Simulation summary

ZnAc2Ge in Fm-3m, #225
functional: r²SCAN
compression modulus: 50 GPa

cadmium in R-3m, #166
functional: vdW-DF-cx
remark: doubtful: it relaxed to a cell whose proportions differ from the given one's by over 8%
density of states within about 0.2 eV of the Fermi energy: 0.353 states/eV per atom
mean magnitude of the group velocity on the Fermi surface: 14.80 10⁵ m/s
structural energy difference ΔE relative to the hcp phase: 4.55 meV/atom

GeSb2S4 in R3m, #160
functional: r2SCAN+rVV10
remark: doubtful: the reference from which the result counts may be unsound
formation energy from the elements: -0.26 eV per atom

Pt4SiGe3 in Pm, +1% biaxial strain in the (010) plane
functional: PW91
density of states within about 0.2 eV of the Fermi energy: 0.245 states/eV per atom

NiPtCu6 in Fm-3m
functional: EAM (force field)
remark: without LO-TO splitting
ω_max(Γ): 294 cm^-1

α-Si3N4 in P31c
functional: PBEsol
computed VBM–CBM gap: 4.54 eV
observed: optical gap 5.6 eV (powder, diffuse reflectance edge)

MnCdO2 in C2/m, #12
functional: PBE
compression modulus: 136 GPa

Bi4Au2YNd in P4mm, #99
functional: PBEsol
magnetic moment per atom: 0.42 μ_B/atom

TaRuPb2O6 in Fm-3m, #225, external pressure of 4 GPa
functional: r²SCAN
magnetic moment per atom: 0.10 μ_B/atom

AlGaMn2Ge2 in P4mm, #99, biaxial ε_∥ = -1.6%, (110) plane
functional: PBEsol
cell volume per atom: 14.2 Å³ per atom

SnPbSb2 in R3m, #160
functional: LDA
cell volume per atom: 29.0 Å³ per atom

SnZn2Se2Te in P3m1, #156, external pressure of 1.5 GPa
functional: PET-MAD-S 1.6 (machine-learned potential)
cell volume per atom: 26.4 Å³ per atom

rock-salt VN in Fm-3m
functional: SevenNet-0 (machine-learned potential)
C11: 423.8 GPa
C12: 190.8 GPa
C44: -50.40 GPa
observed: VN (Fm-3m): C11 533 GPa (film, line-focus acoustic microscopy); VN (cubic, Fm-3m): C12 142 GPa (epitaxial single-crystal film on MgO(001), 2.6 um thick, SAW velocity directional variation), C44 138 GPa (epitaxial single-crystal film on MgO(001), 1.2 um thick, SAW velocity directional variation)

Zn4S3Se in P3m1, +2% uniaxial strain along [11-20], other dimensions held
functional: HSE06@PBE
computed VBM–CBM gap: 2.61 eV

GaNiY in Pnma, #62
functional: PBE
largest atomic spin magnetic moment: 0.000 Bohr magnetons

Ta2NbCo9 in P4/mmm, -0.75% uniaxial strain along [110]
functional: SevenNet-0 (machine-learned potential)
cell volume per atom: 12.1 Å³ per atom

Cr3Ti3C2N4 in P3m1, #156
functional: MACE-MPA-0 (machine-learned potential)
formation energy from the elements: -0.89 eV per atom

TiZrBa2Se6 in P-3m1, #164, external pressure of 3 GPa
functional: PBEsol
relative volume variation: -5.662 %

Cd2MgTeO6 in Fm-3m, #225
functional: PBE
formation energy from the elements: -1.23 eV per atom

V2RuFe in P4/mmm, +0.8% biaxial strain in the (100) plane
functional: CHGNet 0.3.0 (machine-learned potential)
strain energy E_s: 0.572 meV/atom
average of the two in-plane principal stresses (tension taken as positive): 0.902 GPa

Si5CGe4 in Imm2, #44, biaxial ε_∥ = +1.5%, (001) plane
functional: GFN1-xTB (tight binding)
strain energy E_s: 3.679 meV/atom
average of the two in-plane principal stresses (tension taken as positive): 1.915 GPa

Al5Rh2 in P63/mmc, #194, biaxial ε_∥ = +1%, (10-10) plane
functional: PBEsol
cell volume per atom: 15.2 Å³ per atom

Zr2PbSrO6 in Pmm2, #25
functional: r²SCAN
remark: doubtful: it includes the strain energy of another functional's geometry
formation energy from the elements: -3.19 eV per atom

rutile iron(II) fluoride in P42/mnm, #136
functional: r2SCAN0
computed VBM–CBM gap: 4.66 eV